First-principles data

Q: What does PW91 give for indium gallium nitride (In₃Ga₅N₈) (Pm) ((001)-plane biaxial strain: +1%)?
A: The V/N is 13.6 Å³/atom.

Task: estimate the MACE-MPA-0+D3(BJ) (machine-learned potential) result for Ba2ZrTiO6 (P4mm).
Answer: V/N 14.2 Å³/atom

When unstrained Fe4LaP12 (Im-3) is measured, the volume is 14.13 Å³/atom (diffraction).
Task: estimate the DFT (LDA) result for filled skutterudite Fe₄LaP₁₂ ((001)-plane biaxial strain: +0.75%).
Answer: V/N 13.7 Å³/atom

Q: What does WC give for indium aluminum phosphide (InAl₃P₄) (R3m) ((101̄0)-plane biaxial strain: +1.5%)?
A: The V/N is 22.3 Å³/atom.

Task: estimate the DFT (LDA) result for sodium palladium fluoride (Na₂PdF₆) (Fm3̄m).
Answer: V/N 11.8 Å³/atom

Q: What does PBE+U give for SrCr2Ta2O9 (Aea2)?
A: The V/N is 13.4 Å³/atom.

Q: What does DFT-r2SCAN give for aluminum vanadium oxide (AlVO₃) (Pm3̄m)?
A: The V/N is 9.3 Å³/atom.

Q: What does DFT-PBE give for zirconium titanium chromium nitride (ZrTi₂Cr₂N₅) (R3m) (ε_[0001] = +2%, uniaxial)?
A: The V/N is 9.9 Å³/atom.

Q: What does DFT-PBEsol give for Cd₄SnSeTe₄ (R3m)?
A: The V/N is 26.8 Å³/atom.

Experiment gives ZnS (F-43m) a volume of 19.84 Å³/atom (diffraction).
Task: estimate the DFT-PBEsol result for zinc-blende ZnS (F-43m).
Answer: V/N 19.2 Å³/atom

Q: What does rigid-ion Morse (force field) give for Ruddlesden-Popper Sr2SnO4 (I4/mmm) (-0.8% biaxial strain in the (110) plane)?
A: The V/N is 14.9 Å³/atom.

Q: What does rev-vdW-DF2 give for PbSi4C4Sn (P3m1)?
A: The V/N is 14.9 Å³/atom.